First-principles data

Task: estimate the r2SCAN+U result for CaNiSi2O6 clinopyroxene.
Answer: bulk modulus B0 125 GPa
Measurements on CaNiSi2O6 (C2/c) find a bulk modulus of 124 GPa (single crystal, single-crystal X-ray P-V data to 7.76 GPa).

Task: estimate the r2SCAN meta-GGA result for TcMn4Os3 (P-6m2, hexagonal).
Answer: bulk modulus B0 210 GPa

Task: estimate the r2SCAN+rVV10 result for InGeSb (C2/m, monoclinic).
Answer: bulk modulus B0 37 GPa

Task: estimate the r2SCAN+U result for Mg6Ni3Fe2O12 (C2/m, monoclinic).
Answer: bulk modulus B0 169 GPa